First-principles data

HSE06 + SOC run on beta-InSe [P63/mmc] finished: undoped Seebeck coefficient (a, 600 K) = -868 μV/K, undoped Seebeck coefficient (a, 900 K) = -580 μV/K
r2SCAN run on AuNiF [Pmn2_1, #31] finished: volume = 14.4 Å³/atom
r2SCAN + SOC run on InZnON [Pmc2_1, #26], electrons (remark: The undoped crystal's own electrons and holes change the coefficient by 10 μV/K or more up to 10¹⁸ per cm³ at 600 K and up to 10¹⁹ at 900 K, and the second set's often at heavier doping and lower temperature too. Those values hang on the gap, and on giving electrons and holes the same relaxation time. r2SCAN usually makes a gap too narrow. HSE06 gives these bands a gap of 1.10 eV) finished: highest power factor over relaxation time (with a coefficient of at least 100 microvolt per K, 600 K) = 2.5 ×10¹⁰ W/(m K² s), highest power factor over relaxation time (with a coefficient of at least 100 microvolt per K, 900 K) = 4.7 ×10¹⁰ W/(m K² s)
r2SCAN run on Ti3AlN2 [P6_3/mmc, #194] finished: energy of formation = -1.51 eV/atom
r2SCAN run on AgTeF6 [Fm-3m, #225] finished: vibrational free energy (50 K) = 35 meV/atom, vibrational free energy (100 K) = 29 meV/atom, vibrational free energy (200 K) = 8 meV/atom, vibrational free energy (298 K) = -24 meV/atom, vibrational free energy (600 K) = -164 meV/atom, vibrational free energy (1000 K) = -407 meV/atom
r2SCAN run on Sr5(PO4)3Cl [P63/m] finished: mean phonon frequency (Sr) = 135 cm-1, mean phonon frequency (P) = 641 cm-1, mean phonon frequency (O) = 481 cm-1, mean phonon frequency (Cl) = 166 cm-1
r2SCAN run on magnesium scandium sulfide thiospinel, 300 K finished: lattice thermal conductivity = 10 W/(m K), isotopically pure lattice thermal conductivity = 10 W/(m K), lattice thermal conductivity in 100 nm grains = 5.2 W/(m K), lattice thermal diffusivity = 6.1 mm²/s, isochoric heat capacity = 1.71 MJ/(m³ K), heat capacity weighted anharmonic linewidth percent of frequency = 1.1
r2SCAN+rVV10 run on SnCdAsP [Cc, #9], 300 K finished: lattice thermal conductivity = 10 W/(m K), isotopically pure lattice thermal conductivity = 11 W/(m K), lattice thermal conductivity in 100 nm grains = 3.6 W/(m K), lattice thermal diffusivity = 7.1 mm²/s, isochoric heat capacity = 1.45 MJ/(m³ K), heat capacity weighted anharmonic linewidth percent of frequency = 1.1
r2SCAN run on Tb(SO4)F·H2O [P21/c] finished: rms displacement at 298 K (S, a) = 0.073 Å, rms displacement at 298 K (S, b) = 0.073 Å, rms displacement at 298 K (S, c) = 0.075 Å, rms displacement at 298 K (O, a) = 0.106 Å, rms displacement at 298 K (O, b) = 0.099 Å, rms displacement at 298 K (O, c) = 0.107 Å
r2SCAN run on copper germanium sulfide [Cmc2_1, #36] finished: static permittivity = 12.4
r2SCAN+rVV10 run on In3AgAs2S2 [P-4m2, #115] finished: vibrational free energy (50 K) = 28 meV/atom, vibrational free energy (100 K) = 22 meV/atom, vibrational free energy (200 K) = -2 meV/atom, vibrational free energy (298 K) = -37 meV/atom, vibrational free energy (600 K) = -186 meV/atom, vibrational free energy (1000 K) = -443 meV/atom
PBEsol + SOC run on La5Sb3Br [P63/mcm] finished: resistivity at 300 K (a) = 120 μΩ cm, resistivity at 300 K (c) = 30 μΩ cm
HSE06 + SOC run on BaWTeO5F2 [P21/c], holes finished: Seebeck coefficient at 900 K (doping 1e+18 per cm³) = 719 μV/K, Seebeck coefficient at 900 K (doping 1e+19 per cm³) = 520 μV/K, Seebeck coefficient at 900 K (doping 1e+20 per cm³) = 322 μV/K, Seebeck coefficient at 900 K (doping 1e+21 per cm³) = 126 μV/K
r2SCAN run on AlCuTeS [Cc, #9], 600 K finished: lattice thermal conductivity within one 100 nm grain (a) = 1.7 W/(m K), lattice thermal conductivity within one 100 nm grain (b) = 1.6 W/(m K), lattice thermal conductivity within one 100 nm grain (c) = 1.9 W/(m K)
r2SCAN run on SmMg2H7 [P41212] finished: energy of formation = -0.40 eV/atom
r2SCAN+U run on strontium cobalt tungstate [C2/m, #12] (remark: has imaginary modes; without LO-TO splitting) finished: top optical phonon = 842 cm-1; vs measured: Sr2CoWO6 (I4/m): highest zone-centre phonon = 850 cm⁻¹ (powder, 295 K, unpolarised Raman scattering)